Computed values

Q: What does r²SCAN give for a Ti4SiN2(131) slab (Cmcm, orthorhombic)?
A: The surface energy is 2.02 J/m2.

Task: estimate the r²SCAN result for a dilute Cu solute in W17Re12 (I-43m).
Answer: heat of solution of Cu 0.64 eV, heat of solution of Cu at saturation 0.64 eV, change of volume by one atom of Cu -3.5 Å³ and excess of the heat at saturation over that from the element 0.00 eV

Q: What does r2SCAN+rVV10, with faces that a learned potential relaxed and DFT didn't give for ordered Ta5Te2.5Se6.5 (Cm, monoclinic)?
A: The formation energy of a 5 nm particle, from slabs that a learned potential relaxed and DFT didn't is -0.625 eV per atom.

Task: estimate the r²SCAN result for the (001) surface of Ca3WO6 (P21/c) (remark: from the mean of two faces 1.0 eV apart; about 1.6 eV less on a face of like energy).
Answer: semilocal ionisation energy 5.81 eV and semilocal electron affinity 2.18 eV

Task: estimate the r²SCAN result for ZrNbRh6 (P6_3/mmc, hexagonal).
Answer: bulk modulus 252 GPa

Task: estimate the r²SCAN result for a Mg17Zn12(310) slab (I-43m, cubic).
Answer: work function 3.82 eV

Task: estimate the r2SCAN+U result for the (10-10) surface of K2NiTeO6 (P-3m1) (no spin).
Answer: surface energy 0.22 J/m2

Task: estimate the rev-vdW-DF2 result for GaSe (P-6m2).
Answer: calculated least direct gap 0.61 eV
Experimentally, it has a smallest direct gap of 2.02 eV (2H epsilon layered hexagonal, 300 K, optical absorption).

Q: What does r²SCAN give for GaSi3C3N (Pm, monoclinic)?
A: The energy of formation is -0.40 eV/atom.

Task: estimate the r²SCAN result for a Ti2BP(10-12) slab (P6_3/mmc, hexagonal).
Answer: work function 4.25 eV

Q: What does r²SCAN give for GdAsO3 (Pnma, orthorhombic)?
A: The energy of formation is -2.53 eV/atom.

Task: estimate the learned potential, on a structure that it relaxed and DFT didn't result for a Ti4V2O9(01-12) slab (P-3c1, trigonal).
Answer: adsorption energy of H by a learned potential, on a structure that it relaxed and DFT didn't 0.73 eV

Q: What does r2SCAN+rVV10 give for Cs2InGaTeS3 (C2/c)?
A: The density is 4.24 g/cm³, the energy above competing phases is 15 meV/atom and the cohesive energy is 3.53 eV/atom.

Q: What does r²SCAN give for ordered Ti3In0.5Ga0.5 (Pmma, orthorhombic)?
A: The net moment is 0.00 μB/atom.

Task: estimate the r²SCAN result for SrAl4O7 (P6_3/m, hexagonal).
Answer: energy of formation -3.33 eV/atom

Q: What does r2SCAN+U give for ScIrMo2O8 (Immm)?
A: The net moment is 0.00 μB/atom.